DFT results

Q: What does LAK give for LaZn in Imma, no. 74 (remark: doubtful: it includes the strain energy of another functional's geometry)?
A: The ΔH_f is -0.28 eV atom⁻¹.
In the lab, LaZn (Pm-3m) shows a formation enthalpy of -59.99 kJ/mol (powder, 298 K, solution calorimetry in liquid tin).

Q: What does HSE06+D3(BJ) give for NaSbS3 in Cmc2_1, no. 36?
A: The ΔH_f is -0.50 eV atom⁻¹.

Q: What does PET-MAD-S 1.6 (machine-learned potential) give for ordered In0.5Al1.5NAs in P3m1, no. 156?
A: The ΔH_f is -0.53 eV atom⁻¹.

Task: estimate the SevenNet-0 (machine-learned potential) result for TaTi3C2N2 in P4/mmm, no. 123.
Answer: ΔH_f -1.28 eV atom⁻¹

Q: What does RPA@r²SCAN give for LaAgCdP2 in P3m1, no. 156?
A: The ΔH_f is -0.75 eV atom⁻¹.

Q: What does PBEsol give for D019 Ti3Ga in P63/mmc?
A: The ΔH_f is -0.36 eV atom⁻¹.

Task: estimate the LDA result for ZrVB4 in Immm, no. 71 (remark: doubtful: it includes the strain energy of another functional's geometry).
Answer: ΔH_f -0.83 eV atom⁻¹

Task: estimate the HSE06 result for FeRhNi4 in Amm2 (remark: doubtful: the cell isn't fully relaxed).
Answer: ΔH_f -0.19 eV atom⁻¹

Task: estimate the MACE-MPA-0 (machine-learned potential) result for HfIr2Cu in P4/mmm.
Answer: ΔH_f -0.64 eV atom⁻¹

Q: What does r²SCAN give for In2Ga3BP6 in Pmm2, no. 25?
A: The ΔH_f is -0.29 eV atom⁻¹.

Q: What does r²SCAN+D3(BJ)-ATM give for CGa4Cl6O in R3m, no. 160?
A: The ΔH_f is -0.95 eV atom⁻¹.

Q: What does PBEsol give for RhPt2Zn in Cmmm, no. 65?
A: The ΔH_f is -0.30 eV atom⁻¹.

Q: What does PBEsol give for Sc2InAlN4 in Cmmm?
A: The ΔH_f is -1.25 eV atom⁻¹.

Q: What does PBEsol give for ordered AgAlS0.5Se1.5 in C2, no. 5?
A: The ΔH_f is -0.62 eV atom⁻¹.

Task: estimate the optPBE-vdW result for Sn2HfTe6 in C2/m, no. 12.
Answer: ΔH_f -0.32 eV atom⁻¹

Q: What does PBEsol give for Sr2CdAs2 in Cmc2_1, no. 36?
A: The ΔH_f is -0.97 eV atom⁻¹.